Computed values

Calculations on BaPbTeO6 (P312, #149) with DD-PBE0 yield a theoretical energy gap of 4.13 eV.
Calculations on ScFeGe (I4/mmm) (spins ferromagnetic) with r²SCAN (remark: doubtful: it relaxed to a cell whose proportions differ from the given one's by over 8%) yield a N(E) within ~0.4 eV of EF of 0.730 states/eV per atom, a spin polarization near EF of -26.05 % and a largest atomic spin magnetic moment of 2.729 μ_B. Experimentally, ScFeGe (hexagonal Fe2P-type, P-62m) has an ordered moment of 0.53 μB (single crystal, for Fe, 4 K, single-crystal neutron diffraction).
With GGA-PBEsol, we obtain for Co9InSn2 (P4/mmm, #123) a ρ of 9.789 g cm⁻³, an average distance from each atom to its closest neighbor of 2.600 Å, a lattice parameter a of 3.681 Å, a lattice constant c of 11.05 Å and an average distance from the Co site to its 12 nearest neighbors of 2.603 Å.
Calculations on anatase titania (I41/amd, #141) (-1.5% uniaxial deformation along [100], cell otherwise fixed) with r²SCAN yield an energy at which optical absorption first reaches 10 per micrometre of 3.450 eV, a n(589 nm) of 2.622, a k at 589 nm of 0.000 and a n(193 nm) of 1.886. As measured, unstrained TiO2 (anatase, I41/amd) has a refractive index of 2.52 (mean index).
Calculations on MgInSnSb (P4mm, #99) (uniaxial [001] strain of +1.5%) with r2SCAN+rVV10 (remark: doubtful) yield a N(E) within ~0.2 eV of EF of 0.363 states/eV per atom and a mean carrier speed at the Fermi energy of 9.969 10⁵ m/s.
Calculations on TaNi6As (P4/mmm) with LAK yield a N(E) within ~0.2 eV of EF of 0.725 states/eV per atom.
Calculations on LaN2 (Fm-3m) with AM05 yield a theoretical energy gap of 0.00 eV.
With HSE, we obtain for double perovskite Ba2YSbO6 an energy at which optical absorption first reaches 10 per micrometre of 6.880 eV, a reflectance R at λ = 589 nm of 9.718 %, a n(589 nm) of 1.906, a k at 589 nm of 0.000, a n(193 nm) of 2.405 and a k at 193 nm of 0.059.
Calculations on NbCoNiAl (F-43m) with LDA (remark: doubtful) yield an atomic volume of 12.5 Å3/atom.
Calculations on Fe3Si2 (R-3m, #166) with r²SCAN yield a net magnetization of 1.14 μ_B/atom.
With r²SCAN, we obtain for HgCdSTe (R3m, #160) (cell parameters taken from HgZnSTe) an average distance from each atom to its closest neighbor of 2.535 Å and a first-shell ⟨d⟩ at the Cd site of 2.454 Å.
With HSE, we obtain for Mg5Cd (Amm2, #38) a theoretical energy gap of 0.00 eV.
Calculations on hcp Fe (P63/mmc) (+3.6% shear strain between [11-20] and [1-100]) with r2SCAN+rVV10 yield a N(E) within ~0.2 eV of EF of 1.160 states/eV per atom, a mean carrier speed at the Fermi energy of 3.714 10⁵ m/s, an E_strain of 8.157 meV atom⁻¹ and a σ_shear of 7.274 GPa.
With GFN1-xTB (tight binding), we obtain for GeBi6Te10 (R-3m, #166) ((0001) in-plane biaxial strain of -2.4%) an E_strain of 5.268 meV atom⁻¹ and a mean in-plane stress σ∥ (positive = tensile) of -1.197 GPa.
Calculations on Nb2CrB6 (P6/mmm) (on the lattice of V2CrB6) with MS-PBEl yield a net magnetization of 0.15 μ_B/atom.
With rev-vdW-DF2, we obtain for Sn3SSe2Te3 (P3m1, #156) an atomic volume of 28.3 Å3/atom.